DFT results

Within DFT (LDA), a sheet of Sn$_4$Se$_3$Te$_5$ is found to have a density of states within about 0.2 eV of the Fermi level of 0.385 states/eV per atom.
tetragonal VRh (P4/mmm) was studied in PET-OMat-S (machine-learned potential), where its formation energy equals -0.36 eV per atom.
tetragonal AgCu$_2$GaTe$_4$ (I$\bar{4}$2m) (-1% biaxial strain in the (001) plane) was studied in DFT (r2SCAN), where its strain normal to the (001) plane equals 1.623 %.
Within DFT (LDA), tetragonal Mo$_3$Co$_4$Ni$_5$ (P4/mmm) is found to have a density of states within about 0.4 eV of the Fermi level of 1.298 states/eV per atom.
Within PBEsol+DMFT, cubic Na$_2$LiNiH$_6$ (Fm$\bar{3}$m) is found to have a largest lasting moment of a d shell in the paramagnet of 0.135 μB, a largest instantaneous moment of a d shell of 1.006 μB and a mass enhancement of the quasiparticles of 1.152.
Within rSCAN, rhombohedral Ta$_3$Mo$_4$ (R3m) (remark: doubtful: it includes the strain energy of another functional's geometry) is found to have an energy relative to the I4/mmm structure of 58.80 meV/atom.
Pd5Ni4 (Immm) (+2% uniaxial strain along [100]) was studied in MEAM (force field), where its volume equals 13.4 Å³ per atom.
Within DFT-PBEsol, TiCrAs (P-62m) is found to have a volume of 13.6 Å³ per atom.
h-boron nitride (+1.5% uniaxial strain along [1-100]) was studied in GW (G0W0 from PBE), where its calculated band gap equals 5.01 eV. When unstrained BN (hexagonal, P63/mmc) is measured, the band gap is 6.0 eV (direct).
tetragonal Mg$_2$Cd$_3$Se$_5$ (I$\bar{4}$m2) was studied in r²SCAN+D4, where its calculated smallest direct gap equals 1.829 eV.
tetragonal Ba$_2$Au$_3$Pb$_4$As (P$\bar{4}$m2) was studied in PET-MAD-S 1.6 (machine-learned potential), where its formation energy equals -0.50 eV per atom.
monoclinic BaCaAl$_4$O$_8$ (Pm) (-0.75% biaxial strain in the (100) plane) was studied in PET-OMat-S (machine-learned potential), where its energy relative to the unstrained cell equals 0.956 meV/atom and its mean in-plane stress, positive in tension equals -1.815 GPa.
tetragonal Pb$_4$MgS$_3$Se$_2$ (I4mm) (+1.5% shear strain between [100] and [001]) was studied in SevenNet-0 (machine-learned potential), where its energy relative to the unstrained cell equals 0.032 meV/atom and its shear stress equals 0.117 GPa.
Within DFT-PBEsol, ThSi2-type barium digermanide is found to have a volume of 27.3 Å³ per atom. As measured, it has a volume of 27.76 Å³/atom (diffraction).
Within TM, cubic Ag$_{12}$In$_3$Sn (Im$\bar{3}$m) (remark: doubtful: it includes the strain energy of another functional's geometry) is found to have a formation energy of -0.06 eV per atom.
Within DFT (r2SCAN), hexagonal NaMg$_5$ (P6/mmm) is found to have a volume of 26.9 Å³ per atom.